* (11-20) CuPt-ordered Ga2PAs surface (R3m, rhombohedral), 4.0 Å film: PBE calculated minimum direct band gap 1.892 eV; vs expt.: GaP0.5As0.5 (alloy, F-43m): smallest direct gap 2.04 eV (polycrystal, 1e+17 carriers per cm³, 300 K, electroreflectance)
* ZnHgCd3Se5 (Cm, monoclinic): HSE06@PBE calculated Eg 1.08 eV
* Zn2HgMg2Te5 (R3m, rhombohedral): PET-OMat-S (machine-learned potential) lowest zone-center optical phonon frequency (negative if imaginary) 18.82 1/cm
* (11-20) Ge3C surface (P-6m2, hexagonal), 5.4 Å film: r2SCAN WF 4.69 eV
* ZnNi3O4 (R-3m), neutral Zn vacancy, 32-atom cell: PBEsol avg. 1NN radial relaxation around the defect (+ outward, − inward) 0.054 Å, largest displacement magnitude among host-lattice atoms 0.118 Å
* InTe, Cd substituting for In in a sheet, 1 in 18: LDA (remark: doubtful) WF 5.25 eV
* (010) Al2GaP3 surface (Imm2, orthorhombic), 11.6 Å film: PBEsol calculated minimum direct band gap 1.684 eV
* (100) Ga3PAsSb surface (Imm2, orthorhombic), 10.1 Å film: r2SCAN (remark: doubtful: it includes the strain energy of another functional's geometry) surface formation energy 0.67 J/m2
* (0001) SnGe surface (P-6m2, hexagonal), 7.0 Å film, hydrogen-capped: PBE IP 4.42 eV
* RuCoAl2 (P21), (001) surface, 4.7 Å film: LDA WF 4.52 eV
* La4Sn2Pb (I-42d): SCAN (remark: doubtful: it includes the strain energy of another functional's geometry) alloy formation enthalpy from the I-43d parent compounds La4Pb3 and La4Sn3 0.012 meV/atom
* LiFeAs (P4/nmm), (100) surface, 5.7 Å film: vdW-DF-C09 net spin moment 0.57 μ_B/atom
* ZrHf3O8 (Pmm2, orthorhombic), nitrogen on the oxygen site (site 3 of 6), 3.12% N: PBE net magnetic moment of the simulation cell (spin only) 1 μ_B, max. atomic spin moment ms 0.705 μ_B
* Pt5Ni3GeSi3 (Pm, monoclinic): PET-OMat-S (machine-learned potential) volume 14.2 Å^3/atom
* GeSi4 (R-3m, rhombohedral), boron on the silicon site (site 3 of 4), 1 in 32: PBEsol energy of substitution 0.85 eV
* Hf2Nb3CN4 (Cm): PBE volume 11.5 Å^3/atom
* (100) Ga2SeS surface (Pmn21, orthorhombic), 9.3 Å film: PBE0@PBE calculated Eg 2.52 eV
* TiNbN2 (P3m1), (11-20) surface, 8.0 Å film: PBEsol calculated Eg 0.00 eV
* (110) rock-salt NaCl surface, 9.9 Å film: PBE+D4 (remark: doubtful: it includes the strain energy of another functional's geometry) surface formation energy 0.42 J/m2; vs expt.: NaCl (Fm-3m): surface energy 0.3 J/m² (single crystal)
* Zn2Ba3As4 (C2/m, monoclinic): PBE volume 28.7 Å^3/atom; vs expt.: volume 28.08 Å³/atom (296 K, diffraction)
* Ge5Si11 (Pm), Sb substituting for Ge (site 3 of 5), 1 in 10: r2SCAN calculated maximum gap around the Fermi energy 0.672 eV, calculated occupied-unoccupied gap 0.000 eV
* HgNa4P2 (R-3m, rhombohedral), neutral missing sodium atom (10-fold site), 28-atom cell: LDA calculated maximum gap around the Fermi energy 0.848 eV, calculated occupied-unoccupied gap 0.000 eV
* (010) Ga5InAs6 surface (Cm, monoclinic), 18.2 Å film: LDA EA 4.34 eV
* Al2YLaO6 (R32, rhombohedral), silicon on the aluminum site, 1 in 8: LDA (remark: doubtful) net magnetic moment of the simulation cell (spin only) 0.000 μ_B, max. atomic spin moment ms 0.000 μ_B
* TaSiC2 (P63mc), neutral Si-on-C antisite (next to 1 Si and 3 Ta), 32-atom cell, from the pure elements: PBE (remark: doubtful: it includes the strain energy of another functional's geometry) defect formation energy 2.94 eV
* YLa3O6 (P3m1, trigonal), neutral missing lanthanum atom (site 1 of 3), 30-atom cell, from the pure elements: SevenNet-l3i5 (machine-learned potential) defect formation energy 12.10 eV
* ZrHfS3Te, neutral antisite tellurium on the sulfur sublattice (site 2 of 3) in a sheet, 36-atom cell: PBEsol calculated occupied-unoccupied gap 0.000 eV
* AuCu2Sn (Amm2), neutral Sn vacancy (site 2 of 2), 32-atom cell, from the pure elements: BLYP (remark: doubtful: it includes the strain energy of another functional's geometry) defect formation energy -0.90 eV
* Ti3ZrO8 (Cm, monoclinic), neutral missing zirconium atom, 48-atom cell: r2SCAN max. atomic spin moment ms 0.561 μ_B
* BiScSb2Te6, neutral missing tellurium atom (site 4 of 6) in a sheet, 20-atom cell, from the pure elements: PBE (remark: doubtful: it includes the strain energy of another functional's geometry) defect formation energy 1.73 eV
* W2VSi6 (C2/m, monoclinic): MACE-MPA-0 (machine-learned potential) volume 13.3 Å^3/atom
* Mo2SSeTe2 (P3m1, trigonal), neutral missing tellurium atom (site 2 of 2), 24-atom cell: PBE+D3(BJ) (remark: doubtful) net magnetic moment of the simulation cell (spin only) 0.125 μ_B, max. atomic spin moment ms 0.033 μ_B